monoclinic O2Zr (110) (P2_1/c), 10.9 Å thick; LDA; calculated band gap 3.72 eV [experimental value: bulk O2Zr (P21/c): band gap = 5.5 eV]
Li9NS3 (Pm-3m), Pb atom occupying a Li lattice site (8-fold site), substituted fraction x = 1/36; AM05 (remark: doubtful: the moment doesn't fit the electron count, so bands are partly filled on this k-mesh); net spin moment of the cell 0.850 μB; largest spin moment on one atom 0.228 μB
LaCuZnGa2 (I-4m2), (100) surface, 8.5 Å film; BEEF-vdW; work function 3.79 eV
MoNNb (11-20) (P3m1), 4.6 Å thick; WC (remark: doubtful: it includes the strain energy of another functional's geometry); surface energy 2.68 J/m2
Hf6InPb (P-6m2); HSE06; calculated band gap 0.00 eV
Al2CuMgPd2Y3 (010) (Amm2), 6.2 Å thick; r2SCAN+rVV10; work function 2.94 eV
As5Ga8PSb2 (Pmm2), Bi atom occupying an As lattice site (site 2 of 3), substituted fraction x = 1/10; HSE06; calculated widest gap near the Fermi level 0.784 eV; calculated gap between filled and empty levels 0.784 eV
CoS4V2 (C2/m); HSE06; volume 14.1 Å³/atom